Computed values

[PET-OMat-S (machine-learned potential)] Ni3Fe intermetallic in Pmmn: energy relative to the P2/m structure = -28.62 meV/atom
[revPBE] CoO (cobalt oxide) in P4_2/mmc: magnetic moment = 0.27 μB/atom
[WC] HfGeO4 in P-4m2: calculated smallest direct gap = 1.044 eV
[CHGNet 0.3.0 (machine-learned potential)] CoHg5O6 (cobalt mercury oxide) in P3m1 (remark: doubtful: it relaxed to a cell whose proportions differ from the given one's by over 8%): lowest optical phonon at the zone centre (negative if imaginary) = 20.13 cm⁻¹
[vdW-DF-C09] MgI2 (magnesium iodide), two-dimensional (2D) nanosheet (remark: without LO-TO splitting): highest zone-center phonon = 344 cm-1
[SevenNet-0 (machine-learned potential)] MnFe2Ni9 intermetallic in P-3m1: volume = 11.1 Å³/atom
[DFT (PBEsol)] NiCoGeSi in Pmm2: lattice constant a = 2.974 Å, lattice constant b = 3.344 Å, lattice constant c = 4.754 Å, density = 7.668 g/cm³, mean distance to the nearest neighbour = 2.352 Å, shortest distance from Co to its first shell of neighbours = 2.328 Å
[DFT (PBE)] Hf6Co7Ga8Al8 intermetallic in Fm-3m: largest spin moment on one atom = 0.000 μB
[DFT (PBEsol)] gamma-Nb4N3 in I4/mmm: density = 8.429 g/cm³, mean distance to the nearest neighbour = 2.155 Å, lattice constant a = 4.359 Å, lattice constant c = 8.576 Å, mean distance from the Nb site to its first shell of neighbours = 2.171 Å [experimental value: a = 4.386, c = 8.683 Å (γ); NbN0.75 (alloy, γ, I4/mmm): density = 8.32 g/cm³ (pycnometric)]
[DFT (PBE)] ZrHfGe2O8 in I-4: lattice constant a = 4.901 Å, lattice constant c = 10.64 Å, density = 7.054 g/cm³, mean distance to the nearest neighbour = 1.853 Å, shortest distance from Hf to its first shell of neighbours = 2.134 Å, longest distance from Hf to its first shell of neighbours = 2.276 Å
[revPBE] Zr2SnPtS8 (zirconium tin platinum sulfide), two-dimensional (2D) nanosheet: electron affinity = 5.31 eV
[PET-OMat-S (machine-learned potential)] wurtzite H4NF, -1% biaxial strain in the (0001) plane: volume = 10.2 Å³/atom [experimental value: unstrained H4NF (P63mc): volume = 10.17 Å³/atom (diffraction)]
[DFT (PBEsol)] NiMnSSe in Pmc2_1, -0.5% uniaxial strain along [100]: volume = 17.0 Å³/atom
[PBE+D3] Hg5S3SeTe in R3m, -1.5% biaxial strain in the (0001) plane: volume = 27.9 Å³/atom
[DFT (PBE)] Lu2O2S in P-3m1: static dielectric constant = 14.1
[MACE-MPA-0+D3(BJ) (machine-learned potential)] GeZrO4 in R-3m (remark: doubtful: it relaxed to a cell whose proportions differ from the given one's by over 8%): elastic constant C44 = 172.1 GPa, Poisson's ratio (Hill average) = 0.351, longitudinal speed of sound in a polycrystal = 7.183 km/s, transverse speed of sound in a polycrystal = 3.442 km/s, elastic Debye temperature = 530.9 K